Nb$_3$CrAl$_2$C$_2$ (space group P3m1) was studied in DFT-PBEsol (remark: without LO-TO splitting), where its highest Γ-point phonon frequency equals 667 cm⁻¹.
Within DFT-PBEsol, Co$_3$Ni$_2$ (space group P4/mmm) (biaxially strained by +0.75% in the (110) plane) is found to have a lattice constant a of 2.432 angstrom, a c lattice constant of 17.71 angstrom, a density ρ of 9.332 g/cm^3, an average distance from each atom to its closest neighbor of 2.432 angstrom, a shortest Co–neighbor distance in the first coordination shell of 2.432 angstrom and a d$_{max}$ from Co to its first coordination shell of 2.489 angstrom.
SnGeSi10 (space group P3m1) was studied in SevenNet-0 (machine-learned potential), where its lowest q = 0 optical phonon frequency ν$_{opt}$ (minus sign if imaginary) equals 47.04 cm⁻¹.
Within DFT-PBEsol, U$_3$RuRh$_2$Sn$_3$ (space group P$\bar{6}$) (+1.5% biaxial strain in (0001), no Poisson relaxation) is found to have an average distance from each atom to its closest neighbor of 2.809 angstrom, a shortest U–neighbor distance in the first coordination shell of 2.935 angstrom and a d$_{max}$ from U to its first coordination shell of 3.351 angstrom.
LaRuGe$_2$ (space group P2$_1$/m) was studied in MACE-MPA-0 (machine-learned potential), where its Hill-averaged shear modulus G$_H$ equals 43.95 GPa, its Young's modulus E in the Hill approximation equals 115.3 GPa, its ν (Hill average) equals 0.311, its longitudinal wave velocity of the polycrystalline aggregate equals 4.577 km s⁻¹, its transverse acoustic velocity v$_T$ in polycrystalline form equals 2.395 km s⁻¹ and its Debye temperature Θ$_D$ from the average sound velocity equals 289.7 K.
LiNbIrAl (space group F-43m) was studied in MS2, where its atomic volume equals 14.3 Å³ per atom.
Within DFT-HSE06, K$_2$LiGaF$_6$ (space group Fm$\bar{3}$m) (pressure: 7.5 GPa) is found to have a lattice constant a of 7.719 angstrom, a density ρ of 3.883 g/cm^3, an average distance from each atom to its closest neighbor of 2.062 angstrom, a shortest Li–neighbor distance in the first coordination shell of 1.976 angstrom, a d$_{max}$ from Li to its first coordination shell of 1.976 angstrom and a ΔV/V$_0$ of -10.38 %. Experimentally, K2LiGaF6 (Fm-3m) at ambient pressure has a = 7.97 Å (powder X-ray diffraction).
Within DFT-r2SCAN, orthorhombic bismuth ferrite (pressure: 2 GPa) (remark: not the ground state) is found to have an atomic volume of 12.0 Å³ per atom. Experimentally, BiFeO3 (R3c) at ambient pressure has a volume of 12.40 Å³/atom (10 K, diffraction).
Within TM, Y$_5$Ti$_3$N$_8$ (space group R$\bar{3}$m) (C2/m ordering, 50% unlike pairs) (remark: doubtful: it includes the strain energy of another functional's geometry) is found to have a total-energy difference E − E(ordered R$\bar{3}$m) of 0.159 meV atom⁻¹.
CsCa$_2$BiO$_5$ (space group Immm) was studied in DFT-HSE06, where its density ρ equals 5.776 g/cm^3, its average distance from each atom to its closest neighbor equals 2.241 angstrom, its lattice constant a equals 4.233 angstrom, its lattice parameter b equals 6.237 angstrom, its c lattice constant equals 10.93 angstrom and its average of the 10 shortest interatomic distances from the Cs site equals 3.161 angstrom.
Within r2SCAN+D3(BJ), WSI$_4$ (space group P$\bar{1}$) is found to have a calculated minimum direct band gap of 0.841 eV.
Zr2TiHfS8 (space group P-3m1) was studied in MS0 (remark: doubtful: it includes the strain energy of another functional's geometry), where its ΔH$_f$ equals -1.59 eV atom⁻¹.
Zr4RuRh (space group P4/mmm) was studied in DFT-PBEsol, where its ΔH$_f$ equals -0.49 eV atom⁻¹.
MnAuCoGe (space group F$\bar{4}$3m) was studied in r2SCAN-L, where its D(E) averaged from about 0.2 eV below to about 0.2 eV above E$_F$ equals 0.610 states/eV per atom, its average Fermi velocity equals 3.552 10⁵ m/s, its spin polarisation near the Fermi level equals -50.14 % and its maximum atom-resolved spin moment equals 3.861 μ_B.
vacancy-ordered double perovskite Rb$_2$SeBr$_6$ (space group Fm$\bar{3}$m) (-2.4% [111] uniaxial strain) was studied in SevenNet-l3i5 (machine-learned potential), where its E$_{strain}$ equals 0.926 meV atom⁻¹ and its applied uniaxial stress (σ > 0 for tension) equals -0.350 GPa.
Within PBEsol+SOC, MnZn$_3$Te$_2$Se$_2$ (space group Cmm2) (remark: not the ground state) is found to have a net magnetization of 0.62 μB per atom.